KNbO3 (Amm2): theory against experiment

Electronic dielectric constant. Calculations give 4.54 with DFT-HSE06, 4.894 with DFT-r2SCAN, 5.137 with DFT-PBE, 5.125 with PBE+D2, 5.386 with DFT (LDA), 4.979 with r²SCAN+D3(BJ), 4.956 with r²SCAN+D3(BJ)-ATM, 5.551 with DFT-PBEsol and 4.6 with r²SCAN shifted to the HSE06 gap. In the lab it is 4.5 (single crystal, at 1060 nm, square of refractive index at 1.06 um).

Formation energy. Calculations give -2.603 eV/atom with MACE-MPA-0 (machine-learned potential), -2.729 eV/atom with SCAN, -2.697 eV/atom with RPA@r²SCAN, -2.448 eV/atom with SevenNet-l3i5 (machine-learned potential), -2.553 eV/atom with MS2, -2.549 eV/atom with DFT-PBE, -2.948 eV/atom with DFT (LDA), -2.782 eV/atom with r²SCANh, -2.886 eV/atom with optB88-vdW, -2.652 eV/atom with DFT-HSE06, -2.646 eV/atom with DFT-PBEsol, -2.481 eV/atom with SevenNet-0 (machine-learned potential), -2.777 eV/atom with DFT-r2SCAN and -2.832 eV/atom with r²SCAN+rVV10. Experiment gives -1336 kJ/mol, or -2.769 eV/atom (formation enthalpy, orthorhombic perovskite, powder, 298 K, oxide melt solution calorimetry with thermochemical cycle).

Volume. Calculations give 13.74 Å³/atom with MACE-MPA-0 (machine-learned potential), 13.99 Å³/atom with vdW-DF2, 12.57 Å³/atom with PET-OMAD-S+D3(BJ) (machine-learned potential), 13.35 Å³/atom with PET-OMat-S+D3(BJ) (machine-learned potential), 12.83 Å³/atom with DFT-PBEsol, 13.26 Å³/atom with MS2, 12.46 Å³/atom with DFT (LDA), 13.43 Å³/atom with DFT-PBE, 13.71 Å³/atom with SevenNet-l3i5 (machine-learned potential), 13.15 Å³/atom with revTPSS, 13.05 Å³/atom with r²SCAN-L, 13.02 Å³/atom with DFT-r2SCAN, 12.96 Å³/atom with DFT-HSE06 and 13.66 Å³/atom with MS-B86bl. Measurements give 12.94 Å³/atom (diffraction).

Polarization. Calculations give 47.3 μC/cm² with r²SCAN, at 0 K, by one route and 47.3 μC/cm² with DFT-r2SCAN. In the lab it is 37 μC/cm² (spontaneous polarisation).

Highest zone-center phonon (calculated without LO-TO splitting). Calculations give 575.4 cm⁻¹ with optB88-vdW, 604.9 cm⁻¹ with DFT-PBE, 601.2 cm⁻¹ with SevenNet-l3i5 (machine-learned potential), 602.9 cm⁻¹ with DFT-r2SCAN, 574.4 cm⁻¹ with DFT-PBEsol and 598.3 cm⁻¹ with r²SCAN+D3(BJ)-ATM. Measurements give 602 cm⁻¹ (orthorhombic perovskite, ceramic, 300 K, Raman scattering), 600 cm⁻¹ (orthorhombic perovskite, ceramic, 300 K, Raman) and 601 cm⁻¹ (orthorhombic perovskite, ceramic, Raman).

Density. Calculations give 4.59 g/cm³ with DFT-r2SCAN, 4.63 g/cm³ with r²SCANh, 4.451 g/cm³ with DFT-PBE, 4.66 g/cm³ with DFT-PBEsol, 4.65 g/cm³ with r²SCAN+rVV10 and 4.614 g/cm³ with DFT-HSE06. Experiment gives 4.617 g/cm³ (orthorhombic) and 4.59 g/cm³ (298 K).